First-principles data

GLLB-SC run on MoWTe4 in P-6m2 finished: calculated largest gap near E_F = 1.134 eV, calculated E_gap (HOMO-LUMO) = 1.134 eV
r2SCAN run on NbTaN2 in P-6 finished: mean density of states in a window of roughly ±0.4 eV centred on E_F = 0.104 states/eV per atom
r2SCAN run on Ga5P3AsSb in Cm, V_Ga[0] (site 5 of 5), supercell size: 30 atoms (remark: doubtful) finished: cell spin magnetic moment = 0.248 Bohr magnetons, highest spin magnetic moment among all atomic sites = 0.033 Bohr magnetons
r2SCAN run on Al4InP3As2 in Cm, Al_i[0], supercell size: 30 atoms finished: largest displacement of a host atom = 0.580 angstrom
PBE+D3(BJ) run on In3Se2S in Cm, 2D form, thickness of 2 layers (remark: doubtful) finished: ionisation energy = 5.66 eV
vdW-DF-C09 run on cuprite-type Ag2O in Pn-3m, (111) surface, 8.0 Å film finished: EA = 4.43 eV
PBE run on (010) TiGeSi surface in Imm2, 8.7 Å thick layer finished: mean density of states in a window of roughly ±0.2 eV centred on E_F = 0.445 states/eV per atom
PBE run on Al2Ga3P4As in Imm2, V_Ga[0] (next to 2 As and 2 P), supercell size: 30 atoms finished: average nearest-neighbor outward relaxation at the defect site = -0.204 angstrom, largest displacement of a host atom = 0.263 angstrom
HSE06 run on AsSbCl3I3 in P3, 2D form, layer count 1 (remark: doubtful) finished: EA = 3.69 eV
PBEsol+U run on rhombohedral barium metatitanate in R3m, V_Ti[0], supercell size: 35 atoms finished: highest spin magnetic moment among all atomic sites = 0.235 Bohr magnetons
PBE run on BaSrCd4P4 in C2/m (remark: doubtful: it includes the strain energy of another functional's geometry) finished: ΔH_mix relative to BaCd2P2 (P-3m1) and SrCd2P2 (P-3m1) = 4.189 meV per atom
PBEsol run on trigermanium tetranitride in I-43d, Sb_Ge, substitution level 1/12 finished: cell parameter a = 6.893 angstrom, mean distance between the dopant and its 4 nearest neighbours = 2.074 angstrom, relative change in mean atomic volume = 3.646 %
PBE run on Nb3Zr2N5 in C2/m finished: mean interatomic distance between niobium and its 6 nearest neighbouring atoms = 2.245 angstrom
LDA run on rutile SnO2 in P42/mnm, (001) surface, 8.0 Å film finished: calculated electronic band gap = 0.37 eV [expt.: bulk SnO2 (P42/mnm): optical gap = 3.63 eV (powder, diffuse reflectance)]
HSE06 run on (010) Sb4SeTe5 surface in C2/m, 4.2 Å thick layer finished: EA = 3.49 eV
PBE run on PbSnBi2 in P3m1 finished: cell parameter a = 5.053 angstrom, unit-cell edge length c = 6.987 angstrom, density ρ = 7.994 g/cm3, average nearest-neighbor distance ⟨d_NN⟩ = 3.159 angstrom, smallest interatomic separation = 3.157 angstrom
r2SCAN run on Ti3CN2 in I4/mmm finished: mean atomic volume = 9.7 Å³ per atom
PBE run on In4GaP5 in R3m, (11-20) surface, 4.1 Å film (remark: doubtful: it includes the strain energy of another functional's geometry) finished: surface formation energy = 0.47 J m⁻²
PBE run on Au3PtSr4As4 in P63/mmc, O_i[0], supercell size: 24 atoms finished: largest displacement of a host atom = 0.277 angstrom
PET-MAD-S 1.6 (machine-learned potential) run on CaBa2F6 in P-3m1 (remark: without LO-TO splitting) finished: ω_max(Γ) = 379 cm^-1
PBE run on Sn8CuAu in C222, Fe_Cu, substitution level 1/4 finished: mean density of states in a window of roughly ±0.4 eV centred on E_F = 0.452 states/eV per atom
PBE run on NbTi7C4 in R3m, Cl_C (next to 1 Nb and 5 Ti), x_Cl = 25% finished: mean density of states in a window of roughly ±0.4 eV centred on E_F = 0.735 states/eV per atom
PBE+D3(BJ) run on GaB4P5 in Cm, neutral P vacancy (site 1 of 5), 30-atom cell finished: highest spin magnetic moment among all atomic sites = 0.532 Bohr magnetons
r2SCAN run on lutetium diboride, (11-20)-oriented film, with a thickness of about 10 Å finished: WF = 3.45 eV